Computed values

PdRb₂As₂ (No. 63); r²SCAN+rVV10; calculated least direct gap 1.07 eV
AuSbTe (No. 29); r²SCAN; density 8.31 g/cm³; energy above competing phases 34 meV/atom; cohesive energy 2.85 eV/atom
Ga₂RuLi (No. 225); PBEsol; volume 13.4 Å³/atom [measured: volume 14.03 Å³/atom (diffraction)]
Mg2NiPtSb2 (P-4m2); r²SCAN+rVV10; volume 19.3 Å³/atom
Mg3GeTe (P3m1); a learned potential, which relaxed it where DFT didn't; volume, as a learned potential alone relaxes it 24.62 Å³ per atom; formation energy, as a learned potential alone relaxes it -0.511 eV per atom; energy above rivals, as a learned potential alone relaxes it 115 meV per atom
NiScP (No. 216); r²SCAN; formation energy -1.14 eV/atom
CsMoO₆As (No. 70); PBE0; volume 16.9 Å³/atom
Na₂As₂SeS₃ (No. 1); HSE06; calculated band gap 2.03 eV
SnNaP (No. 160); r²SCAN; electronic permittivity 9.00; lowest optical vibration at Γ 86 cm⁻¹; highest vibration at Γ, with the longitudinal shift 325 cm⁻¹; frequency of Na in step with its own copies 119 cm⁻¹
Hf2SnTe2 (R-3m); r²SCAN+rVV10; lowest plasma frequency of any direction 1.78 eV; highest plasma frequency of any direction 4.11 eV; root-mean-square Fermi velocity 7.46 10⁵ m/s; resistivity times mean free path 30.5 10⁻¹⁶ Ω m²; resistivity times mean free path, along the best axis 22.4 10⁻¹⁶ Ω m²; resistivity times mean free path, along the worst axis 114.5 10⁻¹⁶ Ω m²
NiBa₂H₆ (No. 12); r²SCAN; density 4.23 g/cm³; energy above competing phases 40 meV/atom; cohesive energy 3.00 eV/atom
Rb3Na8Ca2H7 (I4/mmm); r²SCAN; volume 27.7 Å³/atom
Pd₇Ca₄Ge₆ (No. 229); r²SCAN; formation energy -0.74 eV/atom
chalcopyrite InCuS₂; HSE06; volume 21.6 Å³/atom [measured: volume 21.04 Å³/atom (diffraction)]
Al₄SrS₇ (No. 173); r²SCAN; formation energy -1.43 eV/atom
TeSe₅ (No. 5); optB86b-vdW; formation energy -0.01 eV/atom
HfGeTe₂Se (No. 11); r²SCAN+rVV10; magnetic moment 0.00 μB/atom
Zn₂KAs₂ (No. 139); PBEsol; resistivity at 300 K of a square wire 8 nm wide 33.5 μΩ cm
Tl₃Dy (No. 221); PBEsol, Reuss's bound at 300 K; Reuss bulk modulus at 300 K by PBEsol 53 GPa
KMoO₆As (No. 70); r²SCAN; calculated Kane energy of the transition across the least direct gap 0.00 eV
HfOF2 (P3121); r²SCAN (remark: without LO-TO splitting); highest zone-center phonon 905 cm-1
yavapaiite-type BaTiP₂O₈; r²SCAN+rVV10; volume 13.6 Å³/atom
AlBe₂AgS₄ (No. 160); r²SCAN; calculated band gap 2.64 eV
NaGa4 (I4/mmm); r²SCAN; volume 19.6 Å³/atom [measured: volume 19.96 Å³/atom (diffraction)]